Simulation summary

Calculations on tetragonal OSeZr (#129) with RPBE yield a cell volume per atom of 15.4 Å3/atom. Calculations on trigonal Co$_4$Fe$_3$Ni$_2$Si$_3$ (#164) with DFT-PBE yield a N(E) within ~0.4 eV of E$_F$ of 0.879 states/eV per atom, an electron spin polarization in an energy window around E$_F$ of -49.78 % and a highest spin moment of any atom of 2.762 μ_B. With DFT-PBEsol, we obtain for trigonal MoN$_4$W$_2$Zr (#156) a N(E) within ~0.2 eV of E$_F$ of 0.361 states/eV per atom. Calculations on gamma-N$_5$P$_3$ (#44) ((001)-plane biaxial strain: +2.4%, cell clamped out of plane) with PBE0@PBE yield a theoretical energy band gap of 4.77 eV. As measured, N5P3 (amorphous) has an optical gap of 5.1 eV (film, approximate value). With DFT-PBEsol, we obtain for orthorhombic MgN$_2$Si (#33) a hole eff. mass (directional harmonic avg.) of 1.408 m0. Calculations on BiOF (R-3m) (-3.6% biaxial strain in the (0001) plane) with DFT-PBEsol (remark: without LO-TO splitting) yield a highest phonon wavenumber at q = 0 (without LO–TO splitting) of 462 cm-1. With HSE06@PBE, we obtain for rhombohedral GeSeSnTe (#160) (+3.38% shear deformation between [0001] and [1-100]) a theoretical minimum direct band gap of 0.550 eV. With DFT-HSE06, we obtain for wurtzite InN (#186) (-0.75% strain applied along the [1-100] axis) a theoretical minimum direct band gap of 0.486 eV. In the lab, unstrained InN (wurtzite, P63mc) shows a band gap of 0.7 eV (298 K, approximate). With DFT-PBE, we obtain for tetragonal CuFGeP (#123) (same cell size and shape as SnCuPF) an average nearest-neighbor distance of 2.260 angstrom and a Ge-site bond length averaged over the 2 nearest neighbours of 2.260 angstrom. Calculations on Y3Si6N11 (P4bm) (at 3 GPa) with DFT-r2SCAN yield a hole eff. mass (directional harmonic avg.) of 1.532 m0. Calculations on Co10Pt5Ni (Pm) with EAM (force field) (remark: without LO-TO splitting) yield a highest phonon wavenumber at q = 0 (without LO–TO splitting) of 297 cm-1. With PBE+D3(BJ), we obtain for TiNbS4 (P3m1) a mass density of 4.023 g/cm³, an average nearest-neighbor distance of 2.437 angstrom, a lattice constant a of 3.337 angstrom, a c of 11.52 angstrom and a Nb-site bond length averaged over the 6 nearest neighbours of 2.469 angstrom. With DFT-HSE06, we obtain for rhombohedral InSe a theoretical energy band gap of 1.02 eV. When it is measured, the band gap is 1.25 eV (γ, single crystal, 298 K, PL peak energy, exfoliated multilayer flake about 20 nm thick, photoluminescence). With PET-OMat-S (machine-learned potential), we obtain for Mg3PtSe2Te2 (Pmmm) a formation enthalpy of -0.64 eV per atom. Calculations on AuCrO2 (C2/m) with DFT-PBEsol yield a cell volume per atom of 11.6 Å3/atom. Calculations on B2 AlCo with MACE-MPA-0 (machine-learned potential) (remark: without LO-TO splitting) yield a highest phonon wavenumber at q = 0 (without LO–TO splitting) of 289 cm-1. Calculations on Ta2O5 (Cmmm) (-1.5% biaxial strain in the (010) plane) with LAK yield a hole eff. mass (directional harmonic avg.) of 1.984 m0. Calculations on K (Im-3m) with rev-vdW-DF2 yield a C44 of 2.64 GPa and a ν (Hill average) of 0.388. As measured, it has a C44 of 1.88 GPa (bcc, single crystal, 295 K, adiabatic) and a Poisson's ratio of 0.35 (bcc, 298 K, annealed). With DFT-PBEsol, we obtain for Si2GeSn (P-4m2) (+1.2% biaxial strain in the (001) plane) (remark: doubtful: the gap is so narrow that the bands may be crossed or inverted) a theoretical minimum direct band gap of 0.144 eV. With DFT-r2SCAN, we obtain for romarchite (OSn) (remark: doubtful: it includes the strain energy of another functional's geometry) a formation enthalpy of -1.35 eV per atom. Experimentally, it has a formation enthalpy of -280.7 kJ/mol (298 K). With DFT (LDA), we obtain for rhombohedral F$_4$GaNa (#166) a cell volume per atom of 10.6 Å3/atom. Calculations on cubic AsAu$_4$F (#215) with DFT-PBE yield a hole eff. mass (directional harmonic avg.) of 0.315 m0. With DFT (LDA), we obtain for trigonal Al$_3$BGa$_2$N$_6$ (#157) (+2% (0001) biaxial strain) a hole eff. mass (directional harmonic avg.) of 0.635 m0. With DFT-PBEsol, we obtain for monoclinic AsMgO$_6$V (#8) (external pressure of 4.5 GPa) (remark: doubtful) a hole eff. mass (directional harmonic avg.) of 3.373 m0. With Stillinger-Weber (force field), we obtain for trigonal Cd$_2$SeTe$_2$Zn (#156) (-1.6% (10-10) biaxial strain) a cell volume per atom of 29.2 Å3/atom. With DFT-r2SCAN, we obtain for rhombohedral H$_2$HfO$_6$W (#148) a theoretical energy band gap of 2.50 eV. Calculations on monoclinic Cl$_4$CuGa (#10) with PET-OMAD-S+D3(BJ) (machine-learned potential) yield a cell volume per atom of 19.5 Å3/atom. When Cl4CuGa (P-42c) is measured, the volume is 24.90 Å³/atom (288 K, diffraction). Calculations on monoclinic AlAs$_2$In$_3$Sb$_2$ (#5) (-1.6% (100) biaxial strain) with mBJ yield a theoretical energy band gap of 0.87 eV. With DFT-PBE, we obtain for β-Lu$_2$O$_7$Si$_2$ a formation enthalpy of -3.16 eV per atom. Calculations on tetragonal LiO$_6$SbZr$_2$ (#123) with MACE-MPA-0 (machine-learned potential) yield a softest optical mode frequency at q = 0 (negative if unstable) of -252.3 cm-1. Calculations on zinc-blende AlP with DFT-PBEsol yield a lattice constant a of 5.467 angstrom, a mass density of 2.355 g/cm³, an average nearest-neighbor distance of 2.367 angstrom, a d$_{min}$(P–first shell) of 2.367 angstrom and a distance from P to its farthest first-shell neighbor of 2.367 angstrom. Experimentally, it has a = 5.46 Å (cubic) and a density of 2.42 g/cm³ (zincblende, 298 K). Calculations on Pd3In4 (I4/mmm) with PET-OMat-S (machine-learned potential) (remark: doubtful: it relaxed to a cell whose proportions differ from the given one's by over 8%) yield a formation enthalpy of -0.40 eV per atom.